Calculated properties

Within mBEEF, intermetallic LuAl$_{2}$ (P6/mmm) is found to have a volume of 19.2 Å³ per atom.
Ga$_{5}$AlN$_{3}$P$_{3}$ (Cm) was studied in PET-MAD-S 1.6 (machine-learned potential), where its elastic Debye temperature equals 520.6 K.
intermetallic Mg$_{4}$Au$_{3}$Sn (R$\bar{3}$m) was studied in SevenNet-l3i5 (machine-learned potential), where its bulk modulus equals 68 GPa.
Within DFT-LDA, the hafnium telluride HfTe (P6$_{3}$/mmc) is found to have a volume of 21.9 Å³ per atom.
Within GW (G0W0 from HSE06), C$_{2}$Cl$_{4}$N$_{3}$P (Cmcm) (at 6 GPa) is found to have a calculated band gap of 5.75 eV.
the lanthanum yttrium selenide La$_{6}$YSe$_{8}$ (Fm$\bar{3}$m) was studied in WC, where its density of states within about 0.4 eV of the Fermi level equals 0.504 states/eV per atom.
Within WC, CuPS$_{3}$ (P4$_{2}$/mnm) (remark: doubtful: it includes the strain energy of another functional's geometry) is found to have an energy of formation of -0.26 eV per atom.
As measured, YSi2 (P6/mmm) has a volume of 17.71 Å³/atom (diffraction). Within DFT-LDA, tetragonal yttrium disilicide is found to have a volume of 18.2 Å³ per atom.